First-principles data

Formula; Symmetry; Case; observed; Method; Result
hexagonal Al₃Ge₂Mg₃Pt; #189; substitutional Pb on the Ge site, 1/6 substitution; -; DFT (r2SCAN); "unit cell dimension a 6.834 Å; c-axis length 4.005 Å; average distance from the impurity site to the 9 nearest atoms 2.913 Å; volume change per atom 2.830 %"
TiFe2Al; Fm-3m; -; a = 5.879 Å (L2_1); DFT (PBEsol); unit cell dimension a 5.759 Å
orthorhombic Ag₂CdSe₂SiTe₂; #42; substitutional As on the Te site, 1/8 substitution; -; DFT (r2SCAN); "unit cell dimension a 8.331 Å; lattice parameter b 8.688 Å; c-axis length 12.41 Å; average distance from the impurity site to the 4 nearest atoms 2.497 Å; volume change per atom -1.807 %"
trigonal GeNi₃PdSi; #156; substitutional Zn on the Pd site, 1/6 substitution; -; DFT (r2SCAN); "unit cell dimension a 3.960 Å; c-axis length 5.286 Å; average distance from the impurity site to the 14 nearest atoms 2.660 Å; volume change per atom -0.336 %"
AgPd₈; -; (100) slab, thickness ≈ 8 Å, indexed as {110} in the underlying cubic cell; -; DFT (PBEsol); "unit cell dimension a 3.900 Å; lattice parameter b 8.250 Å; mean nearest-neighbour (NN) spacing 2.679 Å; vertical height h between the lowest and highest atoms 6.741 Å"
orthorhombic ReSe₈W₃; #25; substitutional Mo on the W site (site 3 of 3), 1/6 substitution; -; r²SCAN+D3(BJ); "unit cell dimension a 3.286 Å; lattice parameter b 13.06 Å; c-axis length 5.725 Å; average distance from the impurity site to the 6 nearest atoms 2.530 Å; volume change per atom -0.034 %"
triclinic Ba₂Na₂O₂S₄U; #2; substitutional Li on the Na site, 1/8 substitution; -; DFT (r2SCAN); "unit cell dimension a 6.416 Å; lattice parameter b 6.682 Å; c-axis length 6.765 Å; average nearest-neighbor distance at the doped site 2.154 Å; volume change per atom -0.678 %"
β-NbPt₃; -; -; b = 5.537 Å (on the paper's own axes); DFT (PBEsol); "unit cell dimension a 4.871 Å; lattice parameter b 5.539 Å; c-axis length 9.283 Å"
Nb2Pt3S8Se2; P-3m1; As substituting for Se, 1 in 6; -; r²SCAN+D3(BJ); "unit cell dimension a 3.500 Å; c-axis length 27.88 Å; average distance from the impurity site to the 3 nearest atoms 2.460 Å; volume change per atom -0.372 %"
BaCaGe; Pnma; -; -; DFT (r2SCAN); "unit cell dimension a 8.599 Å; lattice parameter b 5.093 Å; c-axis length 9.133 Å"
trigonal EuSb₂Zn₂; #164; at a (0001) biaxial strain of -2%, indices referred to the ordered structure's axes; unstrained EuSb2Zn2 (P-3m1): a = 4.489 Å (powder, Guinier X-ray diffraction); DFT (PBEsol); "unit cell dimension a 4.388 Å; c-axis length 7.393 Å"
tetragonal ordered Mg₀.₅Cd₀.₅GeP₂; #82; -; -; DFT (r2SCAN); "unit cell dimension a 5.758 Å; c-axis length 10.73 Å"